Calculated properties

CuOF in C2/m, no. 12 | r²SCAN+D3(BJ) | largest spin moment on one atom 0.420 μB
KFeO6Cl in P312, at 5 GPa | B1WC | largest spin moment on one atom 1.757 μB
Al₂B₅N₄As₃ in Imm2, no. 44 | r²SCAN+rVV10 | formation energy -0.28 eV per atom
Cr₂TaMoC₄ in Pmm2, no. 25, under uniaxial strain of -0.75% in the [010] direction | GGA-PBEsol | density of states within about 0.2 eV of the Fermi level 0.471 states/eV per atom | energy relative to the unstrained cell 1.342 meV/atom | uniaxial stress, positive in tension -5.667 GPa
L12 Ni₃Ge | MS-B86bl | calculated band gap 0.00 eV
Eu₂O₂Se in P3̄m1, no. 164, under uniaxial strain of +4.5% in the [112̄0] direction | PET-OMat-S (machine-learned potential) | volume 19.6 Å³ per atom
F (fluorine) in Pbca, no. 61 | HSE06+D3(BJ) | mean electron effective mass 3.05 electron masses
TaNbRh₆ in P4/mmm, no. 123, ε_biax = -1.5% in the (001) plane | GGA-PBEsol | volume 14.1 Å³ per atom
Cu5Zn4Tl in P4/mmm | PET-OMAD-S (machine-learned potential) | volume 13.5 Å³ per atom
Cu6SiGe in Pmm2, -3% uniaxial strain along [100] | WC | density of states within about 0.2 eV of the Fermi level 0.274 states/eV per atom
TiCrIrZn in F4̄3m, no. 216 | GGA-PBEsol | volume 13.8 Å³ per atom
wurtzite ZnTe in P63mc, -2% uniaxial strain along [11-20] | HSE12s | mean electron effective mass 0.12 electron masses [experimental value: unstrained ZnTe (F-43m): electron mass 0.13 m_e]
Cs₂BaO₂ in P1̄, no. 2 | MACE-MPA-0 (machine-learned potential) | volume 32.5 Å³ per atom
Y3ScO6 in R-3 | HSE | lattice constant a 9.421 Å | lattice constant c 10.96 Å | density 4.823 g/cm³ | mean distance to the nearest neighbour 2.150 Å | shortest distance from O to its first shell of neighbours 2.103 Å | longest distance from O to its first shell of neighbours 2.332 Å
CdSnSSe in Pmm2, no. 25, at 2 GPa | rVV10 | density of states within about 0.2 eV of the Fermi level 0.238 states/eV per atom
Cs₂K₂ZnBi₂ in R3̄m, no. 166 | N12 | bulk modulus 9 GPa
HfTa in Pm3̄m, no. 221, ε_biax = -0.75% in the (001) plane | GGA-PBEsol | density 15.48 g/cm³ | mean distance to the nearest neighbour 2.926 Å | shortest distance from Ta to its first shell of neighbours 2.926 Å | longest distance from Ta to its first shell of neighbours 2.926 Å | strain normal to the (001) plane 1.476 %
Co₄ZnAl₃ in P4/mmm, no. 123, at the lattice parameters of Co₄ZnGa₃ | r²SCAN | elastic constant C33 306.0 GPa | elastic constant C44 151.2 GPa | Poisson's ratio (Hill average) 0.219 | longitudinal speed of sound in a polycrystal 7.108 km/s | transverse speed of sound in a polycrystal 4.265 km/s | elastic Debye temperature 623.0 K
IrNiZn₆ in Pmm2, no. 25 | r²SCAN | density of states within about 0.2 eV of the Fermi level 0.320 states/eV per atom | shear modulus (Hill average) 50.55 GPa | Young's modulus (Hill average) 135.8 GPa | Poisson's ratio (Hill average) 0.343 | longitudinal speed of sound in a polycrystal 4.566 km/s | transverse speed of sound in a polycrystal 2.234 km/s
ScZr₄Tl₅ in P4/mmm, no. 123 | GGA-PBEsol | density 10.88 g/cm³ | mean distance to the nearest neighbour 3.106 Å | lattice constant a 3.194 Å | lattice constant c 21.41 Å | mean distance from the Zr site to its 12 nearest neighbours 3.142 Å
γ-nitrogen (N), at 2 GPa | r²SCAN+D3(BJ) | hole mass (harmonic mean over directions) 3.799 m_e
Fe₃Si₂ in R3̄m, no. 166 | PET-OMat-S (machine-learned potential) | volume 12.5 Å³ per atom
B2S2O9 in C2, at 6 GPa | DD-RSH-CAM | calculated smallest direct gap 12.83 eV
Sc2Te3 in Fddd, +3.6% shear strain between [100] and [001] | GGA-PBEsol | calculated band gap 0.00 eV